DFT results

In experiments on unstrained BaRuO3 (3C cubic perovskite, Pm-3m), the saturation moment per atom is 0.16 μB. According to DFT (PBE), BaRuO₃ [#74] (fixed SrRuO₃ cell) has a net magnetic moment μ of 0.30 μB/atom.

According to DFT (PBE), CoCu₄ [#2] has a net magnetic moment μ of 0.00 μB/atom.

Experiment gives Na2CoFeF7 (Imma) a saturation moment per atom of 0.109 μB (spontaneous moment, extrapolated to 0 K, magnetisation). According to DFT (r2SCAN), Na2CoFeF7 [Imma] has a net magnetic moment μ of 0.18 μB/atom.

At the DFT (LDA) level, Ca₃Mn₂O₇ [#63] shows a net magnetic moment μ of 0.50 μB/atom.

At the DFT (r2SCAN) level, YMoSe3 [P3m1] (+3.6% biaxial strain in the (0001) plane, other dimensions held) shows a net magnetic moment μ of 0.47 μB/atom.

According to DFT (PBE), a sheet of NiZnPCl has a net magnetic moment μ of 0.41 μB/atom.

According to SCAN, Tl₂VCS [#187] (FM ordering) (remark: doubtful) has a net magnetic moment μ of 0.20 μB/atom.

According to SCAN, layered LiNiO₂ [#166] has a net magnetic moment μ of 0.25 μB/atom.

At the DFT (LDA) level, MoReS₃Te [#156] shows a net magnetic moment μ of 0.00 μB/atom.

According to DFT (PBE), RuCo₆Ni [#6] has a net magnetic moment μ of 1.26 μB/atom.

At the DFT (PBEsol) level, Ag₃CdNiSe₄ [#215] (FM ordering) shows a net magnetic moment μ of 0.11 μB/atom.

At the DFT (r2SCAN) level, L21 TiNi₂Ga (fixed TiNi₂Al cell) shows a net magnetic moment μ of 0.00 μB/atom.

At the DFT (PBE) level, Be₆Ni₇Ge₂ [#227] shows a net magnetic moment μ of 0.00 μB/atom.

At the DFT (r2SCAN) level, MnCoPd₃Fe₃ [#115] shows a net magnetic moment μ of 1.94 μB/atom.

At the DFT (PBE) level, ScCrH2 [Pmmm] (on the lattice of ScVH2) shows a net magnetic moment μ of 0.49 μB/atom.

At the DFT (r2SCAN) level, CoRu [Pm-3m] (on the lattice of CoFe) shows a net magnetic moment μ of 1.41 μB/atom.

At the DFT (r2SCAN) level, CoNiIn₂ [#123] (-2.4% biaxial strain parallel to (001)) shows a net magnetic moment μ of 0.30 μB/atom.

At the RPBE level, Mn₂NiAuSb₂ [#160] shows a net magnetic moment μ of 1.49 μB/atom.

At the DFT (PBEsol) level, SrVSb2 [I4/mmm] shows a net magnetic moment μ of 0.00 μB/atom.

According to DFT (PBE), MnGe₃S₂Se₂ [#44] (+3% biaxial (001) strain at constant perpendicular cell length) has a net magnetic moment μ of 0.62 μB/atom.

At the DFT (PBE) level, Hf₄NiGa₅ [#83] shows a net magnetic moment μ of 0.00 μB/atom.

At the DFT (LDA) level, Fe₂NiCu [#8] shows a net magnetic moment μ of 1.25 μB/atom.

According to DFT (r2SCAN), CsFe₂Se₃ [#63] (remark: not the ground state) has a net magnetic moment μ of 1.12 μB/atom.

According to PBE+U, K₃CoF₅ [#140] has a net magnetic moment μ of 0.33 μB/atom.